Calculated properties

compound, space group, functional, remark, result, expt.
CeCo3B2, #191, r²SCAN+rVV10, -, cohesive energy 5.72 eV per atom, -
β-PbF2, -, LAK, without LO-TO splitting, top optical phonon 247 cm⁻¹, "highest zone-centre phonon = 257 cm⁻¹ (300 K, Raman scattering)"